Computed values

L12 TaIr3 (Pm-3m) | WC | average volume per atom: 14.7 A^3/atom; vs measured: volume = 14.67 Å³/atom (diffraction)
YC$_2$ (Fmmm, no. 69) | MACE-MPA-0 (machine-learned potential) | average volume per atom: 14.0 A^3/atom; vs measured: YC2 (I4/mmm): volume = 13.95 Å³/atom (diffraction)
CrRh2 (P63/mmc), +1% biaxial strain in the (11-20) plane | LDA | average volume per atom: 12.7 A^3/atom
ordered Hf$_{0.5}$Ti$_{0.5}$Nb$_4$ (Cmmm, no. 65) | HSE03 | average volume per atom: 18.2 A^3/atom
Sn$_4$Ge$_2$Si$_3$C$_3$ (Cm, no. 8) | r2SCAN | average volume per atom: 19.6 A^3/atom
Ru$_2$LaSiGeN (I4mm, no. 107) | r2SCAN+rVV10+SOC | average volume per atom: 16.6 A^3/atom
Zn$_5$Hg$_3$S$_5$Se$_3$ (P3m1, no. 156), (0001)-plane biaxial strain: -1.2% | r2SCAN | average volume per atom: 22.6 A^3/atom
In2AlGaSe6 (P1, No. 1) | PBEsol | average volume per atom: 26.6 A^3/atom
Pt$_8$Re (I4/mmm, no. 139) | vdW-DF2 | average volume per atom: 17.1 A^3/atom
ordered Sn$_{0.125}$Si$_{0.875}$ (R3, no. 146), (0001)-plane biaxial strain: +1.5% | LDA | average volume per atom: 19.5 A^3/atom
NbCuO$_3$ (C2/m, no. 12) | MACE-MPA-0+D3(BJ) (machine-learned potential) | average volume per atom: 13.8 A^3/atom; vs measured: volume = 13.54 Å³/atom (diffraction)
CdAg$_2$GeSe$_3$Te (Cm, no. 8) | LDA | average volume per atom: 26.2 A^3/atom
hexagonal MoP | N12 | average volume per atom: 13.9 A^3/atom; vs measured: volume = 14.35 Å³/atom (diffraction)
SnGaLi (Fmmm, no. 69) | BEEF-vdW (remark: doubtful: it relaxed to a cell whose proportions differ from the given one's by over 8%) | average volume per atom: 22.5 A^3/atom
V$_2$GaAlO$_8$ (Cm, no. 8) | WC | average volume per atom: 11.1 A^3/atom
AlZn$_3$MgLi (R3m, no. 160) | HSE06 | average volume per atom: 16.7 A^3/atom